DFT results

| Compound | Symmetry | System | Method | Remark | ΔHf [eV atom⁻¹] | measured |
|---|---|---|---|---|---|---|
| TaSnS₄ | P2/m | atomically thin sheet, 1 layer | PBE+D3(BJ) | - | -0.71 | - |
| CrB-type niobium monoboride | Cmcm | - | MACE-MPA-0 (machine-learned potential) | - | -0.80 | - |
| GaSc₂AlB₂N₆ | Cm | - | vdW-DF-cx | doubtful: it includes the strain energy of another functional's geometry | -1.28 | - |
| NbP | I41md | - | LDA | - | -1.12 | - |
| Ba₂RuSnO₆ | Fm-3m | - | SevenNet-0 (machine-learned potential) | - | -1.96 | - |
| GeSiS₃O | P1 | - | GGA-PBE | - | -0.84 | - |
| Hf6Ni16Ge7 | Fm-3m | - | GGA-PBE | doubtful: it includes the strain energy of another functional's geometry | -0.57 | - |
| Be₂CdZnTe₄ | Cm | - | PBE+D3(BJ) | - | -0.30 | - |
| IrRh₂Sn | I4/mmm | - | GGA-PBE | doubtful: it includes the strain energy of another functional's geometry | -0.07 | - |
| Sn3Si3Ge2 | P1 | - | r²SCAN | - | 0.29 | - |
| ZrWGe2Si2 | Amm2 | - | GGA-PBE | - | -0.21 | - |
| hafnium titanate | P-42₁m | - | GGA-PBEsol | - | -3.35 | HfTiO4 (orthorhombic alpha-PbO2 type, disordered, Pbcn): formation enthalpy = -2034 kJ/mol (powder, 298 K, oxide-melt solution calorimetry with tabulated oxide enthalpies) |
| TiHfCN | P4mm | - | PET-OMAD-S (machine-learned potential) | - | -1.48 | - |
| Zn3CdCl6Br2 | P3m1 | - | PBE+D3 | doubtful: it includes the strain energy of another functional's geometry | -1.09 | - |
| Al₅P₃As₂ | R3m | - | MACE-MPA-0 (machine-learned potential) | - | -0.57 | - |
| Mo2Se3S | - | sheet | rSCAN | doubtful: it includes the strain energy of another functional's geometry | -0.79 | - |
| molybdenum triselenide | P4/ncc | - | PBE+D3(BJ) | - | -0.12 | - |
| BiSi₂NbO₈ | I-4m2 | - | SevenNet-0 (machine-learned potential) | - | -2.29 | - |
| MgCdTe2 | R3m | - | r2SCAN+rVV10 | doubtful: it includes the strain energy of another functional's geometry | -0.76 | - |
| In3Ga2P3As2 | Cm | - | PET-MAD-S 1.6 (machine-learned potential) | - | -0.40 | - |
| Sn₂Ge₆TeSSe₆ | Cm | - | GGA-PBE | doubtful: it includes the strain energy of another functional's geometry | -0.27 | - |
| SnGeBi₂Sb₂Te₈ | - | atomically thin sheet | GGA-PBE | doubtful: it includes the strain energy of another functional's geometry | -0.14 | - |
| Y₂Sc₃N₅ | C2/m | - | LDA | doubtful: it includes the strain energy of another functional's geometry | -2.43 | - |
| HgZnS₂ | Cm | - | MACE-MPA-0+D3(BJ) (machine-learned potential) | - | -0.52 | - |